Calculated properties

| Compound | Space group | Case | experiment | Method | Volume [Å³/atom] |
|---|---|---|---|---|---|
| CuRhTe4 | P2/m, No. 10 | - | - | HSEsol | 24.3 |
| CdCl6InTl | P312, No. 149 | - | - | PET-MAD-S 1.6 (machine-learned potential) | 30.8 |
| CuTi2W | P4/mmm, No. 123 | - | - | vdW-DF-C09 | 14.9 |
| In2Si2O7 | C2/m | - | volume = 11.89 Å³/atom (300 K, diffraction) | DFT-LDA | 11.7 |
| In4N2PSb | P3m1, No. 156 | -3% biaxial strain in the (0001) plane | - | DFT (PBEsol) | 21.0 |
| La5Ag | P4/mmm | +3% biaxial strain in the (110) plane | - | r2SCAN+rVV10 | 33.4 |
| In4AlPAs4 | Imm2 | at 3 GPa | - | HSE06 hybrid DFT | 25.6 |
| W2GeSi3 | P4/mmm | - | - | PET-OMAD-S (machine-learned potential) | 13.8 |
| ScPd4ZnGa2 | P4/mmm | - | - | DFT (PBEsol) | 14.8 |
| Rh3Zr | R-3m, No. 166 | - | Rh3Zr (Pm-3m): volume = 14.68 Å³/atom (diffraction) | HSE06 hybrid DFT | 15.0 |
| SeTe2Y3 | P-3m1, No. 164 | - | - | HSE06 hybrid DFT | 27.1 |
| AlIn3P3Sb | Pmm2, No. 25 | - | - | DFT (PBEsol) | 26.1 |
| BrClLuScTe2 | Pmm2, No. 25 | - | - | rVV10 | 31.5 |
| TaCoGe | P4/nmm | - | - | SevenNet-l3i5 (machine-learned potential) | 14.4 |
| LiN2Ta | I-42d, No. 122 | - | - | PET-MAD-S 1.6+D3(BJ) (machine-learned potential) | 12.9 |
| As4Ga5Sb | I-4m2, No. 119 | - | - | MS-PBEl | 24.5 |